{"compound": "MgSrK2P2", "space_group": "P-4m2", "method": "DFT-HSE06", "cell volume per atom [Å³/atom]": 30.1}
{"compound": "GeTa2C2Sn", "space_group": "I-4m2", "method": "HISS", "remark": "without LO-TO splitting", "top zone-centre optical mode [cm-1]": 733}
{"compound": "Pd3Pt3Ge2Si", "space_group": "Amm2", "method": "OFR2", "computed bandgap [eV]": 0.00}
{"compound": "Zn3HfLi2", "space_group": "P4/mmm", "method": "WC", "density of electronic states g(E) within roughly 0.2 eV on either side of the Fermi level [states/eV per atom]": 0.517}
{"compound": "Ca2LaNbO6", "space_group": "I4/m", "method": "r2SCAN+D3(BJ)-ATM", "formation energy per atom [eV per atom]": -3.19}
{"compound": "Al3NiCoRu", "space_group": "P4mm", "system": "(001) plane strained biaxially by +2%, remaining dimensions unchanged", "method": "DFT (LDA)", "density of electronic states g(E) within roughly 0.2 eV on either side of the Fermi level [states/eV per atom]": 0.416, "strain energy per atom [meV atom⁻¹]": 12.98, "average in-plane stress (tensile positive) [GPa]": 8.396}
{"compound": "SnPbTe2", "space_group": "R3m", "system": "-2.4% axial strain in the [1-100] direction", "method": "HISS", "remark": "without LO-TO splitting", "top zone-centre optical mode [cm-1]": 149, "expt.": "unstrained Pb0.5Sn0.5Te (alloy, cubic rocksalt, Fm-3m): highest zone-centre phonon 41.13 cm⁻¹ (300 K, inelastic neutron scattering)"}
{"compound": "CuAuCa4", "space_group": "I422", "system": "biaxially strained by +2% in the (001) plane", "method": "DFT-r2SCAN", "remark": "without LO-TO splitting", "top zone-centre optical mode [cm-1]": 185}
{"compound": "NaIrS2", "space_group": "P3m1", "method": "DFT-HSE06", "cell volume per atom [Å³/atom]": 19.4}
{"compound": "Ca4N2HI", "space_group": "R-3m", "method": "DFT-r2SCAN", "crystal density [g/cm3]": 3.397, "average nearest-neighbor distance [angstrom]": 2.585, "a [angstrom]": 3.698, "c lattice constant [angstrom]": 39.16, "avg. 1NN shell distance (Ca site) [angstrom]": 2.533}
{"compound": "NiAs-type AlP", "space_group": "P63/mmc", "method": "TPSS", "density of electronic states g(E) within roughly 0.2 eV on either side of the Fermi level [states/eV per atom]": 0.131}
{"compound": "AuRh3", "space_group": "P-6m2", "method": "AM05", "cell volume per atom [Å³/atom]": 14.4}